Computed values

compound; space group; case; theory; volume [Å³/atom]; experiment
scandium orthotantalate (ScTaO4); Cmc21; -; MACE-MPA-0 (machine-learned potential); 13.0; -
Ga6Al2TeSe7; P3m1; at 4 GPa; r²SCAN+D3(BJ); 23.0; -
Ba3Hf3Al2; P-4m2; -; PET-MAD-S 1.6 (machine-learned potential); 29.6; -
Al3As2Sb; I-4m2; +1.5% strain applied along the [001] axis; DFT (r2SCAN); 25.1; -
Co3PdSi4; R3; -; GFN1-xTB (tight binding); 12.3; -
LiCl; P63mc; -; SevenNet-l3i5 (machine-learned potential); 21.2; LiCl (Fm-3m): volume = 17.00 Å³/atom (diffraction)
wurtzite boron nitride; -; under biaxial strain of +1.5% in the (0001) plane; GFN1-xTB (tight binding); 6.1; unstrained BN (F-43m): volume = 5.91 Å³/atom (diffraction)
NbWCo6; P-6m2; +2.4% biaxial strain in the (0001) plane; DFT-PBEsol; 11.7; -
ordered W1.5Mo0.5Ru; Amm2; under 4 GPa; DFT-PBEsol; 14.8; -
Na2CdPb; F-43m; -; PBE+D3(BJ); 24.5; volume = 25.22 Å³/atom (diffraction)
Cd5Zn3Te8; Cm; -; PET-OMAD-S (machine-learned potential); 31.8; -
Dy6Co3Sn14; Pmm2; -; DFT-PBE; 24.0; -
Hf2Zr3N5; R-3m; -3% biaxial strain in the (0001) plane; PET-MAD-S 1.6 (machine-learned potential); 11.6; -
NbW; Pm-3m; -; revPBE; 17.2; -
huntite-type YGa3B4O12; R32; -; DFT-PBEsol; 9.7; -
rock-salt rubidium hydride; Fm-3m; under biaxial strain of +0.75% in the (001) plane; PET-MAD-S 1.6 (machine-learned potential); 27.1; unstrained RbH (Fm-3m): volume = 27.50 Å³/atom (diffraction)